Computed values

Calculations on Al4BAs5 [R3m] with GGA-PBEsol yield an effective mass of electrons of 0.10 m_e.

Calculations on NiPtAg2O4 [P2/m] (+3% uniaxial strain along [010]) with DSH yield a calculated direct gap E_g,dir of 2.445 eV.

Calculations on Cs4ZnP2 [R-3m] (+1.6% (0001) biaxial strain, out-of-plane dimension fixed) with HSE yield a calculated E_gap of 1.40 eV.

With GGA-PBEsol, we obtain for ZrTiNb2N2 [Pm] (with the lattice vectors of ZrTiMo2N2) an electron-phonon coupling parameter of 0.264 and a 300 K electron mean free path of 7.548 nm.

Calculations on NbCu [Cmcm] (on the lattice of NbIr) with HISS+SOC yield a N(E) within ~0.2 eV of E_F of 0.646 states/eV per atom and a Fermi-surface average of v_F of 3.597 10⁵ m/s.

Calculations on MgLi4P2 [P42/mnm] with HSE yield a volume per atom of 14.9 Å3/atom.

With EAM (force field), we obtain for Ta6AgAu3 [Amm2] (remark: doubtful: it relaxed to a cell whose proportions differ from the given one's by over 8%) a volume per atom of 18.2 Å3/atom.

Calculations on CaAuAs [P-6m2] (uniaxial [1-100] strain of +3%) with r²SCAN yield a volume per atom of 23.0 Å3/atom.

With HSE, we obtain for Hf2ZnGa5 [Cmmm] a lowest zone-center optical phonon frequency (negative if imaginary) of 21.45 cm-1.

With HSE, we obtain for NbNi2 [P6/mmm] a bulk modulus of 210 GPa.

Calculations on Ca2CuN2 [I4/mmm] with GGA-PBEsol yield a volume per atom of 15.0 Å3/atom.

Calculations on LaLuPt2 [Amm2] with r²SCAN yield an E_f of -1.29 eV per atom.

Calculations on AlGaSe5 [I-4] (at a pressure of 1.5 GPa) with GGA-PBEsol yield a static k value of 20.9.

Calculations on Cu2SnBr6 [R-3] (at 2 GPa) with HSE06+D3 yield a lowest zone-center optical phonon frequency (negative if imaginary) of 40.51 cm-1.

Experiment gives unstrained TiO2 (anatase, I41/amd) a smallest direct gap of 3.5 eV. Calculations on anatase (titanium dioxide) (-1% isotropic strain within the (100) plane) with HSE yield a calculated direct gap E_g,dir of 3.975 eV.

With PET-MAD-S 1.6 (machine-learned potential), we obtain for Sn2SiGe3 [P3m1] a volume per atom of 26.4 Å3/atom.

Calculations on W4S5Se3 [P3m1] (at 1.5 GPa) with HSE06+D3(BJ) yield a lowest zone-center optical phonon frequency (negative if imaginary) of 25.56 cm-1.

Calculations on Co2PtPdSi2 [P4mm] with GGA-PBEsol yield a N(E) within ~0.2 eV of E_F of 0.761 states/eV per atom, a polycrystalline shear modulus in the Voigt-Reuss-Hill approximation of 72.28 GPa, a VRH Young's modulus of 196.2 GPa, a C11 of 291.7 GPa, a C12 of 179.7 GPa and a C13 of 192.8 GPa.

Calculations on Ba5Bi2O2 [P4/mmm] with GGA-PBEsol yield a bulk modulus of 40 GPa.

Calculations on Sn5Se7 [C2/m] with SevenNet-l3i5 (machine-learned potential) yield a bulk modulus of 22 GPa.

With BEEF-vdW, we obtain for PdAuAgSn2 [P3m1] a volume per atom of 22.0 Å3/atom.

Calculations on InB3N4 [P-4m2] with RPA@r2SCAN yield an E_f of -0.52 eV per atom.

With GGA-PBEsol, we obtain for Ba3InO [Pm-3m] (remark: without LO-TO splitting) a highest phonon wavenumber at q = 0 (without LO–TO splitting) of 145 cm-1.

With HSE, we obtain for K2Li4LaAcAs4 [C2/m] (+1% isotropic strain within the (001) plane) a calculated direct gap E_g,dir of 1.517 eV.

Calculations on LiNaNb2O6 [Pmm2] with vdW-DF3-opt2 yield a calculated E_gap of 1.85 eV.

With HSE, we obtain for TiTaMnPt [F-43m] (remark: doubtful: the cell is unstable against strain in DFT) a longitudinal sound velocity v_l (polycrystalline) of 4.852 km/s, a transverse wave speed c_T in a polycrystalline solid of 2.181 km/s and an elastic Debye temperature θ_D of 296.9 K.

Calculations on ZrPt2S6 [C2/m] with HSE06+D3(BJ) yield a calculated E_gap of 1.64 eV.

Calculations on Ag2CuAsTe4 [I-4] with r²SCAN yield a lowest zone-center optical phonon frequency (negative if imaginary) of 24.61 cm-1.

Calculations on SrInF6 [Fm-3m] (with the lattice vectors of CaInF6) with r²SCAN yield a lowest zone-center optical phonon frequency (negative if imaginary) of -85.40 cm-1.

In the lab, MgB2 (P6/mmm) shows a volume of 9.68 Å³/atom (diffraction). Calculations on AlB2-type magnesium diboride [P6/mmm] with DFT-LDA yield a volume per atom of 9.2 Å3/atom.

With DFT-LDA, we obtain for Rb2HfCl2Br4 [C2/m] an effective mass of electrons of 1.45 m_e.

Calculations on MgAgScTe3 [Cm] with HSE yield a lowest zone-center optical phonon frequency (negative if imaginary) of 31.86 cm-1.